Computed values

Br_{I} in a sheet of thorium nitride iodide (with 12.5% bromine) was studied in r2SCAN+rVV10, where its EA equals 3.1 eV.
Within r2SCAN, the (010) surface plane of potassium copper niobium selenide K2CuNbSe4 [No. 70] (13.4 Å thick film) is found to have an ionisation energy of 4.7 eV.
Cu2Sb3 [R-3c] was studied in r2SCAN (remark: doubtful: it includes the strain energy of another functional's geometry), where its formation enthalpy equals 0.1 eV per atom.
The (110) surface plane of tin mercury selenide SnHg3Se4 [No. 31] (11.4 Å thick film) was studied in r2SCAN, where its surface energy equals 0.1 J/m2.
Within r2SCAN, Cs2Na2Mg3CdSb4 [No. 8] is found to have a CBM effective mass of 0.20 m0.
As substituting for Te in CdHg3Se3Te [R3m] (1 in 4) was studied in PBEsol (remark: doubtful), where its net μ_spin per cell equals 0.211 μB and its largest local magnetic moment (spin contribution) equals 0.025 μB.
Within r2SCAN, V4Co3Os intermetallic [No. 229] is found to have an atomic volume of 13 Å³/atom.
Within r2SCAN, a neutral Ag-on-Mg antisite (next to 6 Ag and 2 Mg) in Mg4Ag3 [R-3] (28-atom cell) is found to have a mean outward relaxation of the nearest neighbours around the defect of -0.019 Å and a displacement d_max of the most displaced host atom of 0.116 Å.
Within HISS+SOC, the (110) surface plane of lutetium aluminum silicide LuAlSi [No. 63] (14.7 Å thick film) (remark: doubtful: it includes the strain energy of another functional's geometry) is found to have a surface energy of 1.6 J/m2.
V_{O}[0] (next to 2 Ti and 2 V) in vanadium hafnium titanium oxide V4HfTiO10 [No. 38] (48-atom supercell) was studied in HSE06, where its calculated largest gap near E_F equals 1.755 eV, its calculated HOMO-LUMO energy gap ΔE_HL equals 1.755 eV, its net μ_spin per cell equals 24 μB and its largest local magnetic moment (spin contribution) equals 1.643 μB.
The (100) surface of PuOCl [P4/nmm] (9.8 Å film) was studied in MACE-MPA-0 (machine-learned potential), where its surface energy equals 0.7 J/m2.
Within HSEsol, the (001) surface plane of zirconium cobalt germanide ZrCoGe [No. 62] (10.7 Å thick film) is found to have an average DOS within approximately ±0.2 eV of the Fermi level of 0.563 states/eV per atom.
Ca_{Mg} in magnesium arsenide MgAs2 [No. 98] (1 in every 8 substituted) was studied in r2SCAN, where its substitution energy E_sub equals -0.8 eV.
The (10-10) surface plane of Ti2Al intermetallic [No. 194] (7.8 Å thick film) was studied in HSE12s, where its work function equals 4.0 eV.
Ag_{Mg} (site 1 of 4) in Mg9In2Sn intermetallic [No. 123] (1 in every 36 substituted) was studied in PBEsol, where its average DOS within approximately ±0.4 eV of the Fermi level equals 0.394 states/eV per atom.
Within PBEsol, MoCo3 intermetallic [No. 59] is found to have an average DOS within approximately ±0.2 eV of the Fermi level of 0.918 states/eV per atom, a spin polarization around the Fermi energy of -9.95 % and a largest local magnetic moment (spin contribution) of 0.672 μB.
Within r2SCAN+D3(BJ), a sheet of Hf3Zr2SSe9 [Cm] (1 layer) is found to have an energy of cleavage of 0.3 J/m2.
Si_{O} in ruthenium(IV) oxide [No. 136] (1 in every 16 substituted) was studied in optB88-vdW (remark: doubtful: it includes the strain energy of another functional's geometry), where its substitution energy E_sub equals 4.9 eV.
Within PBEsol, orthorhombic strontium stannate [No. 62] is found to have an atomic volume of 13 Å³/atom. In experiments on it, the volume is 13.13 Å³/atom (diffraction).
Within PET-OMat-S (machine-learned potential), Pt4Cu3Al3 intermetallic [No. 156] is found to have a polycrystalline shear modulus in the Voigt-Reuss-Hill approximation of 28.85 GPa, a modulus of elasticity (Hill average) of 81.28 GPa, an elastic stiffness constant C11 of 193.1 GPa, an elastic stiffness constant C12 of 133.9 GPa, an elastic stiffness constant C13 of 109.0 GPa and an elastic stiffness constant C33 of 247.5 GPa.
The (10-10) surface of Sc2BiSe [R-3m] (4.6 Å film) was studied in r2SCAN, where its mean nearest-neighbour distance equals 2.769 Å, its geometric slab thickness excluding atomic radii equals 4.317 Å and its minimum distance between any two atoms equals 2.619 Å.
Ag7Sn3 [C2/m] was studied in PET-OMat-S (machine-learned potential), where its atomic volume equals 20 Å³/atom.
Within HSE06, the (100) surface of CdZn2SeTe2 [I-4m2] (8.6 Å film) is found to have a mean nearest-neighbour distance of 2.566 Å, a geometric slab thickness excluding atomic radii of 7.014 Å and a minimum distance between any two atoms of 2.415 Å.
A neutral Cu interstitial in Ga2Al4N3P3 [P3m1] (48-atom cell) was studied in r2SCAN, where its displacement d_max of the most displaced host atom equals 0.380 Å.
Within HSE06, the (100) surface plane of TaAu5 intermetallic [No. 12] (17.9 Å thick film) is found to have a work function of 4.4 eV.
Within HSE12, La3Pd2Ni7 [C2/m] is found to have an average DOS within approximately ±0.4 eV of the Fermi level of 0.324 states/eV per atom.
The (010) surface plane of Ru2Co3Ni2 intermetallic [No. 8] (5.3 Å thick film) was studied in HSE06, where its net spin moment equals 1.7 μB per atom.
Within WC, O_{i}[0] in Ba9SrCa2 intermetallic [No. 123] (relative to the pure elements, supercell of 24 atoms) (remark: doubtful: it includes the strain energy of another functional's geometry) is found to have a formation energy E_f of -5.0 eV.
Within PET-OMAD-S (machine-learned potential), the (10-10) surface plane of yttrium aluminum antimonide Y6AlSb2 [No. 189] (7.1 Å thick film) is found to have a surface energy of 0.9 J/m2.
CsVSSe2 (010) [No. 2] (6.6 Å thick film) was studied in r2SCAN+rVV10 (remark: doubtful: the gap is so narrow that the bands may be crossed or inverted), where its calculated bandgap equals 0.1 eV.
A nanosheet of hafnium niobium selenide HfNb2Se6 [No. 12] (layer number N = 1) was studied in HISS, where its work function equals 5.5 eV.
Within r2SCAN, the (010) surface plane of SrPd2Al intermetallic [No. 59] (3.4 Å thick film) is found to have a work function of 4.1 eV.